Pt substituting for Ge in rutile GeO2 [P42/mnm] (1 in 8) was studied in HISS, where its calculated largest spacing between adjacent energy levels near the Fermi level equals 5.035 eV and its calculated electronic gap between occupied and empty levels equals 5.035 eV. Measurements on undoped GeO2 (rutile, P42/mnm) find a band gap of 4.68 eV (10 K, optical absorption).
Within DFT (r2SCAN), Ge substituting for Ga in NiGaF6 [R-3] (1 in 4) is found to have an electronic density of states near the Fermi level (within about 0.4 eV) of 0.173 states/eV per atom, a spin polarization near EF of -97.64 %, a cell spin magnetic moment of 11 μB and a maximum atom-resolved spin moment of 2.216 μB.
Cadmium substituting for gallium (site 3 of 3) in ordered Ga0.375Al0.625P0.625As0.375 [Cm, #8] (sublattice concentration 1/6) was studied in DFT (r2SCAN), where its substitution energy E_sub equals 1.54 eV.
Within DFT (PBEsol), FeCr2Se4 [C2/m, #12] is found to have an electronic density of states near the Fermi level (within about 0.2 eV) of 0.634 states/eV per atom, a spin polarization near EF of 47.32 % and a maximum atom-resolved spin moment of 2.729 μB. In experiments on it, the ordered moment is 3.4 μB (monoclinic, for Fe, neutron diffraction).